With r²SCAN, we obtain for Sc2TiO (P6_3/mmc, #194) ((0001) in-plane biaxial strain of -1%) an a-axis length of 3.098 Å, a lattice parameter c of 15.20 Å, a calculated density of 4.045 g/cm^3, an average nearest-neighbor distance of 2.441 Å, a shortest bond length from O to its first coordination sphere of 2.247 Å and a maximum first-shell bond length around oxygen of 2.247 Å. Calculations on ordered NbMo0.5W0.5S3Se (P1, #1) ((001) in-plane biaxial strain of -1%) with GFN1-xTB (tight binding) yield a cell volume per atom of 16.5 Å^3/atom. With HSE, we obtain for AgBC4PN3 (R3m, #160) a cell volume per atom of 20.9 Å^3/atom. Calculations on Co2Ag2Cu3 (R3m) with EAM (force field) yield a Hill-averaged shear modulus G_H of 36.46 GPa, a VRH-averaged elastic modulus E of 99.96 GPa, a c11 of 187.3 GPa, a c12 of 100.9 GPa, a c13 of 90.42 GPa and a c33 of 225.0 GPa. Calculations on nickel (Ni) (under uniaxial strain of -0.75% in the [111] direction) with BLYP yield a density of states within about 0.2 eV of the Fermi energy of 1.671 states/eV per atom, a ⟨v_F⟩ of 2.787 10⁵ m/s, a spin polarization near the Fermi level of -80.38 % and a largest single-site spin moment (m_max) of 0.618 Bohr magnetons. Measurements on unstrained Ni (Fm-3m) find an ordered moment of 0.6 μB (for Ni, reduced to saturation at 0 K). With revTPSS, we obtain for Ag3HfF7 (R3m, #160) an electron effective mass m* of 0.58 mₑ. Calculations on IrPtAg2Al4 (P4mm) with r2SCAN+SOC yield a density of states within about 0.2 eV of the Fermi energy of 0.273 states/eV per atom. With r²SCAN, we obtain for Sc2IrAgAl4 (Amm2, #38) ((010) in-plane biaxial strain of -0.5%) a density of states within about 0.2 eV of the Fermi energy of 0.412 states/eV per atom, an elastic strain energy of 0.578 meV atom⁻¹ and an average in-plane stress (tensile positive) of -0.950 GPa. Calculations on K2TaAlO6 (Fm-3m, #225) (under uniaxial strain of -1.5% in the [001] direction) with SOGGA yield a cell volume per atom of 11.7 Å^3/atom. Calculations on Mo3Au (Pm-3n) with vdW-DF2 yield a formation enthalpy of 0.23 eV per atom. With GGA-PBEsol, we obtain for 6H-barium ruthenate (P6_3/mmc, #194) a cell volume per atom of 12.9 Å^3/atom. In the lab, BaRuO3 (R-3m) shows a volume of 13.78 Å³/atom (diffraction). Calculations on C17H22B10 (P-1) (at 1 GPa) with AK13 (remark: doubtful) yield an electron effective mass m* of 6.85 mₑ. Calculations on Li4CrFe3O8 (P2/m) (-2.4% biaxial strain in the (001) plane, other dimensions held) with GGA-PBEsol yield a net magnetic moment μ of 0.37 Bohr magnetons per atom. Calculations on Ru2VO6 (P42/mnm) with GGA-PBEsol yield a cell volume per atom of 10.0 Å^3/atom. Calculations on Hf2ZrSn2Se10 (P-3m1, #164) ((0001) in-plane biaxial strain of -1%) with PET-MAD-S 1.6+D3(BJ) (machine-learned potential) yield an elastic strain energy of 2.131 meV atom⁻¹ and an average in-plane stress (tensile positive) of -1.364 GPa. With BEEF-vdW, we obtain for AgFe2GaTe4 (Aem2, #39) (remark: not the ground state) a density of states within about 0.4 eV of the Fermi energy of 0.838 states/eV per atom, a spin polarization near the Fermi level of -44.48 % and a largest single-site spin moment (m_max) of 2.852 Bohr magnetons.